Simulation summary

Task: estimate the r2SCAN+SOC result for ZnCr2C in P6_3/mmc.
Answer: anisotropy constant K 0.13 MJ/m³ and E_MCA 0.018 meV per magnetic atom

Q: What does r2SCAN with HSE06 band edges give for the point defect Cl_O in silver ditungstate in P-1 (Wyckoff position 2i (0.17, 0.51, 0.7), chemical potentials set by the decomposition products)?
A: The charge-state +1 formation energy (E_F at the VB maximum) is 0.32 eV.

Task: estimate the r2SCAN+SOC result for In2MnCuSe4 in I-42m.
Answer: orbital moment μ_L of Mn for spins parallel to the c axis 0.025 μ_B and m_orb(Mn) for M ∥ a 0.016 μ_B

Q: What does r²SCAN give for HgBa2F6 in Immm?
A: The mercury electric field gradient (V_zz) is -4.57 ×10²¹ V/m² and the η_Q(Hg) is 0.34.

Q: What does r²SCAN give for an a-Sc0.7Ga0.3O1.5/4H-SiC stack (remark: a learned potential made the glass)?
A: The density of the dielectric is 4.095 g/cm3 and the ion-clamped dielectric constant of the insulator is 3.966.

Task: estimate the r²SCAN result for AuPd3Ca in Imma.
Answer: gold electric field gradient (V_zz) -27.7 ×10²¹ V/m² and η_Q(Au) 0.24

As measured, PuSb (Fm-3m) has a volume of 30.15 Å³/atom (diffraction).
Q: What does r2SCAN+rVV10 give for PuSb in P4/mmm?
A: The V/N is 26.8 Å³/atom.

Task: estimate the r²SCAN result for ordered K0.5Na0.5O2 in P2/c.
Answer: K 3p electron count per atom (filled states) 6.0, K 3p-band center vs. VBM (occupied states) -12.97 eV, O 2p electron count per atom (filled states) 4.2 and O 2p-band center vs. VBM (occupied states) -4.38 eV